According to r²SCAN, Ag$_7$Cu (P4/mmm, no. 123) (+2% biaxial strain parallel to (110)) has a volume of 17 Å³/atom.
At the r²SCAN level, MgSnSSe (P2/m, no. 10) (under an applied pressure of 9 GPa) shows a volume of 20 Å³/atom.
At the HSE level, Yb$_4$SiSe$_3$ (Fmmm, no. 69) shows a theoretical band gap of 0.0 eV.
According to GGA-PBEsol, Sc$_2$CoGaGe (C2/m, no. 12) ([100] axis strained uniaxially by -3%) has a volume of 16 Å³/atom.
At the HSE level, LiLa$_2$FeO$_6$ (R$\bar{3}$, no. 148) ([0001] axis strained by +1.5%, remaining dimensions unchanged) (remark: not the ground state) shows an electron effective mass of 1.59 m_e.
According to GW (G0W0 from r2SCAN), Ag2ZnSiSSe3 (Cm) (+1.2% biaxial strain in the (001) plane) has a theoretical smallest direct gap of 1.869 eV.
At the HSE level, C$_2$H$_8$N$_6$NiS$_2$ (P2$_1$/c, no. 14) (under an applied pressure of 1 GPa) shows a theoretical smallest direct gap of 3.305 eV.
According to HSE, Nb$_3$MoAl$_2$B$_2$ (P3m1, no. 156) has a density of states within about 0.2 eV of the Fermi level of 0.309 states/eV per atom.
According to GGA-PBEsol, MnFe$_4$Co$_2$Pd (I4/mmm, no. 139) has a density of states within about 0.2 eV of the Fermi level of 0.841 states/eV per atom, a spin polarisation near the Fermi level of -28.73 % and a largest spin moment on one atom of 2.758 μB.
At the HSE06+D3 level, Ne (Fm-3m) shows a theoretical band gap of 14.7 eV. Measurements on Ne (Fm-3m) find a band gap of 21.58 eV (at an unstated temperature, by optical transmission, on a film).
According to GGA-PBEsol, MnGaAl$_2$ (I4/mmm, no. 139) (remark: without LO-TO splitting) has a highest zone-center phonon of 391 cm-1.
At the PET-OMAD-S (machine-learned potential) level, HfTa$_4$W$_5$ (P4/mmm, no. 123) shows an elastic constant C44 of 55.38 GPa, a Poisson's ratio (Hill average) of 0.384, a longitudinal speed of sound in a polycrystal of 3.969 km/s, a transverse speed of sound in a polycrystal of 1.722 km/s and an elastic Debye temperature of 226.1 K.
At the PET-OMat-S (machine-learned potential) level, TiCr$_5$Ga$_2$ (P$\bar{4}$m2, no. 115) ([100] axis strained uniaxially by +3%) shows a volume of 13 Å³/atom.
At the r2SCANh level, SrRu$_2$S$_6$ (P$\bar{3}$1m, no. 162) shows a theoretical band gap of 0.4 eV.
According to GGA-PBEsol, MnFe$_5$CoGe (P2/m, no. 10) (P2/m configuration, 29% heteroatomic pairs) has a formation energy of 0.0 eV/atom.
According to r²SCAN, NiTaF$_6$ (I4/mmm, no. 139) has a magnetic moment of 0.1 μB/atom.
At the r²SCAN level, ordered WSi$_{1.5}$Ge$_{0.5}$ (Amm2, no. 38) ([100] axis strained uniaxially by -1.2%) shows a lattice constant a of 4.530 Å, a lattice constant b of 4.591 Å, a lattice constant c of 7.912 Å, a density of 10.59 g/cm³, a mean distance to the nearest neighbour of 2.599 Å and a shortest distance from Ge to its first shell of neighbours of 2.624 Å.
According to v2-sregTM, Ta$_9$S$_8$ (P1, no. 1) has a theoretical band gap of 0.0 eV.
According to optB88-vdW, BaTeF6 (C2/m) (remark: doubtful: it includes the strain energy of another functional's geometry) has a formation energy of -2.8 eV/atom.
According to GGA-PBEsol, TiVFeCo (F-43m) (-0.8% biaxial strain in the (001) plane) has a density of states within about 0.2 eV of the Fermi level of 0.965 states/eV per atom, a mean Fermi velocity of 2.340 10⁵ m/s, a spin polarisation near the Fermi level of 56.69 %, a largest spin moment on one atom of 1.024 μB, an energy relative to the unstrained cell of 1.639 meV/atom and a mean in-plane stress, positive in tension of -2.241 GPa.
According to r²SCAN, Ba$_2$CaRuSe$_6$ (I4/m, no. 87) (+2.4% biaxial strain parallel to (001)) has a strain normal to the (001) plane of -1.516 %.
According to GGA-PBEsol, Mo4Rh8Co3Ir (Cm) has a formation energy of -0.2 eV/atom.
At the HSE06@PBE level, BaPbSn$_2$O$_6$ (Pmm2, no. 25) (-3% biaxial strain parallel to (010)) shows a theoretical band gap of 3.0 eV.
At the GW (G0W0 from PBEsol) level, hexagonal Li3Sb (P63/mmc) (+3.6% biaxial strain in the (0001) plane) shows a theoretical smallest direct gap of 2.500 eV. Experimentally, Li3Sb (Fm-3m) has a smallest direct gap of 3.1 eV (film, optical).
At the EAM (force field) level, Pd$_4$Ag$_5$ (C2/m, no. 12) (+1.5% biaxial strain parallel to (001)) shows an energy relative to the unstrained cell of 2.935 meV/atom and a mean in-plane stress, positive in tension of 1.906 GPa.
At the LAK level, YAu2InAl (P4/nmm) shows a formation energy of -0.6 eV/atom.
At the rev-vdW-DF2 level, Sn$_2$TiSe$_3$Te$_3$ (P3m1, no. 156) (remark: doubtful) shows an extinction coefficient at 589 nm of 1.958.
At the r²SCAN level, PtNi$_2$Ge$_4$ (R$\bar{3}$m, no. 166) (-2.4% biaxial strain parallel to (0001)) shows a strain normal to the (0001) plane of 1.533 %.
At the PET-MAD-S 1.6 (machine-learned potential) level, MgYCu$_4$ (F$\bar{4}$3m, no. 216) shows a volume of 15 Å³/atom.
According to DFT-LDA, La2Ru4GeSb3 (P-4m2) (on the lattice of La2Ni4GeSb3) (remark: doubtful) has a density of states within about 0.2 eV of the Fermi level of 0.666 states/eV per atom.
At the HSE level, Ba3HfMn2O9 (P-3m1) (+3% shear strain between [0001] and [11-20]) shows a magnetic moment of 0.0 μB/atom.
According to DFT-LDA, NaSnCl$_3$ (Pm, no. 6) has a hole mass (harmonic mean over directions) of 1.425 m_e.